Calculated properties

At the DFT-r2SCAN level, In$_{2}$GaP$_{3}$ (I$\bar{4}$m2) (-0.75% biaxial strain in the (001) plane) (remark: without LO-TO splitting) shows a highest-frequency Γ mode without LO–TO splitting of 353 cm⁻¹. According to PET-OMAD-S (machine-learned potential), Pt$_{2}$CuAl (Pmmm) (remark: without LO-TO splitting) has a highest-frequency Γ mode without LO–TO splitting of 292 cm⁻¹. According to DFT-PBEsol, Pb$_{2}$HgSn$_{3}$Se$_{6}$ (C2/m) (remark: without LO-TO splitting) has a highest-frequency Γ mode without LO–TO splitting of 152 cm⁻¹. According to CHGNet 0.3.0 (machine-learned potential), NaCoF$_{6}$ (R$\bar{3}$) (remark: without LO-TO splitting) has a highest-frequency Γ mode without LO–TO splitting of 479 cm⁻¹. According to DFT (LDA), CsKTl$_{2}$Pb$_{2}$ (P4mm) (remark: without LO-TO splitting) has a highest-frequency Γ mode without LO–TO splitting of 102 cm⁻¹. At the PET-MAD-S 1.6+D3(BJ) (machine-learned potential) level, BiSeBr (bismuth selenobromide) (P6$_{3}$mc) (+2.25% biaxial strain in the (0001) plane, other dimensions held) (remark: without LO-TO splitting) shows a highest-frequency Γ mode without LO–TO splitting of 180 cm⁻¹. In experiments on BiSeBr (Pnma), the highest zone-centre phonon is 180 cm⁻¹ (film, Raman). According to SevenNet-0 (machine-learned potential), LaRhSi (P4/nmm) (on the lattice of CaRhSi) (remark: without LO-TO splitting) has a highest-frequency Γ mode without LO–TO splitting of 323 cm⁻¹. According to DFT-PBEsol, rocksalt scandium monosulfide (Fm$\bar{3}$m) (+3.6% uniaxial strain along [110]) (remark: without LO-TO splitting) has a highest-frequency Γ mode without LO–TO splitting of 329 cm⁻¹. At the DFT-HSE06 level, In$_{4}$AsP$_{3}$ (Pm$\bar{3}$m) (remark: without LO-TO splitting) shows a highest-frequency Γ mode without LO–TO splitting of 255 cm⁻¹. According to DFT-r2SCAN, Cd$_{2}$In$_{3}$GaO$_{8}$ (R$\bar{3}$m) (remark: without LO-TO splitting) has a highest-frequency Γ mode without LO–TO splitting of 625 cm⁻¹. At the DFT-PBEsol level, LaScNi$_{2}$Sn$_{2}$ (P$\bar{3}$m1) (+0.75% shear strain between [11-20] and [0001]) (remark: without LO-TO splitting) shows a highest-frequency Γ mode without LO–TO splitting of 231 cm⁻¹. At the DFT-r2SCAN level, BaCdGa$_{2}$Al (I$\bar{4}$m2) (remark: without LO-TO splitting) shows a highest-frequency Γ mode without LO–TO splitting of 229 cm⁻¹. According to DFT-PBEsol, Sn$_{2}$Cd$_{3}$SSe$_{4}$ (R3m) (on the lattice of Sn2Ge3SSe4) (remark: without LO-TO splitting) has a highest-frequency Γ mode without LO–TO splitting of 210 cm⁻¹. According to DFT-PBEsol, Pb$_{3}$BeN$_{2}$O (P4/mmm) (remark: without LO-TO splitting) has a highest-frequency Γ mode without LO–TO splitting of 1157 cm⁻¹. At the DFT-PBEsol level, HfLi$_{2}$ (P6/mmm) (remark: without LO-TO splitting) shows a highest-frequency Γ mode without LO–TO splitting of 388 cm⁻¹. According to DFT-PBEsol, MoAlB$_{4}$ (P6/mmm) (-0.8% uniaxial strain along [1-100]) (remark: without LO-TO splitting) has a highest-frequency Γ mode without LO–TO splitting of 918 cm⁻¹. According to DFT-r2SCAN, Al5Sb3As2 (Cm) (+2.25% biaxial strain in the (001) plane) (remark: without LO-TO splitting) has a highest-frequency Γ mode without LO–TO splitting of 337 cm⁻¹. At the DFT-PBEsol level, In$_{3}$GaAl$_{2}$As$_{6}$ (P$\bar{4}$m2) (remark: without LO-TO splitting) shows a highest-frequency Γ mode without LO–TO splitting of 360 cm⁻¹. According to DFT-PBEsol, anatase titania (+1% biaxial strain in the (100) plane) (remark: without LO-TO splitting) has a highest-frequency Γ mode without LO–TO splitting of 628 cm⁻¹. As measured, unstrained TiO2 (anatase, I41/amd) has a highest zone-centre phonon of 639 cm⁻¹ (powder, Raman). At the SevenNet-l3i5 (machine-learned potential) level, Cs$_{2}$NaInBr$_{4}$ (P2/m) (remark: without LO-TO splitting) shows a highest-frequency Γ mode without LO–TO splitting of 98 cm⁻¹. According to optPBE-vdW, Ba$_{2}$PdCu (R3m) (remark: without LO-TO splitting) has a highest-frequency Γ mode without LO–TO splitting of 152 cm⁻¹. According to MACE-MPA-0+D3(BJ) (machine-learned potential), ZrTiBr8 (P2) (on the lattice of HfZrBr8) (remark: without LO-TO splitting) has a highest-frequency Γ mode without LO–TO splitting of 327 cm⁻¹. At the DFT-HSE06 level, ScNiC$_{2}$ (Amm2) (remark: without LO-TO splitting) shows a highest-frequency Γ mode without LO–TO splitting of 1422 cm⁻¹. At the DFT-r2SCAN level, MgRu$_{2}$Ge$_{2}$ (I4/mmm) (remark: without LO-TO splitting) shows a highest-frequency Γ mode without LO–TO splitting of 291 cm⁻¹. According to DFT-PBEsol, LaInO$_{3}$ (lanthanum indate) (P6$_{3}$/mmc) (at 4 GPa) (remark: without LO-TO splitting) has a highest-frequency Γ mode without LO–TO splitting of 642 cm⁻¹. According to DFT-PBEsol, Ag$_{2}$VPO$_{6}$ (C2/m) (-1% biaxial strain in the (010) plane) (remark: without LO-TO splitting) has a highest-frequency Γ mode without LO–TO splitting of 1040 cm⁻¹. At the DFT-r2SCAN level, B$_{2}$Ga$_{4}$As$_{3}$Sb$_{3}$ (P3m1) (remark: without LO-TO splitting) shows a highest-frequency Γ mode without LO–TO splitting of 591 cm⁻¹. At the DFT-PBEsol level, Hf4O2AsTe (P-6m2) (remark: without LO-TO splitting) shows a highest-frequency Γ mode without LO–TO splitting of 324 cm⁻¹. At the DFT-PBEsol level, CsNaIn2Si2 (P4mm) (remark: without LO-TO splitting) shows a highest-frequency Γ mode without LO–TO splitting of 261 cm⁻¹. According to DFT-HSE06, Ca$_{4}$PbTe$_{5}$ (I4/mmm) (+1.8% shear strain between [100] and [001]) (remark: without LO-TO splitting) has a highest-frequency Γ mode without LO–TO splitting of 186 cm⁻¹. According to DFT-r2SCAN, NiAs-type scandium monotelluride (remark: without LO-TO splitting) has a highest-frequency Γ mode without LO–TO splitting of 212 cm⁻¹. According to DFT-r2SCAN, In$_{2}$Al$_{3}$As$_{3}$Bi$_{2}$ (R3m) (on the lattice of In2Al3As3Sb2) (remark: without LO-TO splitting) has a highest-frequency Γ mode without LO–TO splitting of 350 cm⁻¹.